Simulation summary

* As2 O8 Rb1 Sb1 (space group #147): r2SCANh mean atomic volume 16.0 Å3/atom
* LiRuWO6 (space group P-421m): r2SCAN+U mean atomic volume 10.7 Å3/atom
* Bi1 Mg1 Na1 (space group #62): r²SCAN mean atomic volume 27.9 Å3/atom
* rhombohedral erbium oxyfluoride: r²SCAN mean atomic volume 12.6 Å3/atom
* Fe3 Ni1 Ta2 (space group #194): r²SCAN mean atomic volume 13.1 Å3/atom
* Co4 P1 Ti1 (space group #160): GGA-PBE mean atomic volume 11.5 Å3/atom
* MgBeH4 (space group C2221): r2SCANh mean atomic volume 10.3 Å3/atom
* AuTaTe3 (space group Cmcm): GGA-PBE mean atomic volume 26.2 Å3/atom
* LiBe3BO5 (space group P1): r²SCAN mean atomic volume 7.0 Å3/atom
* Na2 S2 Zn1 (space group #72): r2SCANh mean atomic volume 20.9 Å3/atom
* Ac2 Cu1 O4 (space group #139): r²SCAN mean atomic volume 14.6 Å3/atom
* Mn1 O3 Tc1 (space group #155): r2SCAN+U mean atomic volume 11.2 Å3/atom
* rock-salt rhodium mononitride: r²SCAN mean atomic volume 10.0 Å3/atom
* orthorhombic bismuth trisulfide: GGA-PBE mean atomic volume 26.6 Å3/atom; vs expt.: volume 25.11 Å³/atom (diffraction)
* B2 Ba1 Mn1 O6 (space group #148): r2SCAN+rVV10 mean atomic volume 11.6 Å3/atom
* BaMn₂CmO₆ (space group #123): r2SCAN+U mean atomic volume 11.8 Å3/atom